Experiment gives unstrained CdS (P63mc) a = 4.136, c = 6.714 Å and a density of 4.82 g/cm³ (300 K). Calculations on greenockite (cadmium(II) sulfide) (-2.4% biaxial strain in the (0001) plane) with GGA-PBE yield an a-axis lattice constant of 4.100 Å, a unit-cell edge length c of 6.980 Å, a calculated density of 4.723 g/cc, an average nearest-neighbour interatomic distance of 2.544 Å, a minimum distance from Cd to its nearest neighbors of 2.544 Å and a longest Cd–X distance (X = first-shell neighbor) of 2.558 Å.

With GGA-PBE, we obtain for orthorhombic CoNiGe2 (space group Pmc2_1) an atomic volume of 13.5 Å^3/atom.

Calculations on HfMoO5 (space group Pm) with GGA-PBE (remark: doubtful) yield an electron band mass of 0.77 m₀.

Calculations on trigonal ZrHf2SiO8 (space group P3m1) (at 8 GPa) with GGA-PBEsol yield a calculated bandgap of 4.63 eV.

Calculations on rhombohedral CuSbTe2 (copper antimony ditelluride) (space group R3m) (at 6 GPa) with LAK yield a DOS within ~0.2 eV of E_F of 0.497 states/eV per atom and a ⟨v_F⟩ of 7.258 10⁵ m/s.

Calculations on tetragonal GeBiSbTe4 (space group I-4m2) with GGA-PBEsol yield a formation energy from the elements of -0.03 eV atom⁻¹.

When CaMg2Sb2 (P-3m1) is measured, the volume is 28.51 Å³/atom (diffraction). Calculations on trigonal CaMg2Sb2 (space group P-3m1) with GGA-PBEsol yield an atomic volume of 27.9 Å^3/atom.

Calculations on orthorhombic AuIn4 (space group Ccce) with GGA-PBEsol yield an atomic volume of 24.2 Å^3/atom.

Calculations on RuGe (space group Pm-3m) (+1.2% uniaxial strain along [001]) with LDA yield an atomic volume of 13.3 Å^3/atom.

Calculations on PtNi3 (space group Pmmm) (+2.4% uniaxial strain along [010]) with LDA yield a DOS within ~0.2 eV of E_F of 1.689 states/eV per atom, a spin polarization P close to the Fermi level of -64.20 % and a highest spin magnetic moment among all atomic sites of 0.663 μ_B.

With GGA-PBE, we obtain for rhombohedral Mo3IrO8 (space group R-3) (-2.4% biaxial strain in the (0001) plane, other dimensions held) an average nearest-neighbour interatomic distance of 2.000 Å, a minimum distance from Mo to its nearest neighbors of 1.993 Å and a longest Mo–X distance (X = first-shell neighbor) of 2.021 Å.

Calculations on TaVN2 (space group P-6) with RPBE (remark: doubtful: it includes the strain energy of another functional's geometry) yield a formation energy from the elements of -0.88 eV atom⁻¹.

With MACE-MPA-0 (machine-learned potential), we obtain for Cd2SeS (space group Pmn21) (+1.5% biaxial strain in the (001) plane) an atomic volume of 28.4 Å^3/atom.

Calculations on orthorhombic ZrGe2SiO8 (space group Cmmm) (+1.6% biaxial strain in the (001) plane) with GGA-PBE yield an energy relative to the unstrained structure of 4.918 meV per atom and a half-trace of the in-plane stress tensor (compression negative) of 4.904 GPa.

Calculations on cubic CdHF (space group F-43m) with GGA-PBE (remark: doubtful; without LO-TO splitting) yield a highest phonon wavenumber at q = 0 (without LO–TO splitting) of 484 cm^-1.

With GGA-PBEsol, we obtain for rhombohedral AuZn3SbO6 (space group R-3c) an atomic volume of 12.5 Å^3/atom.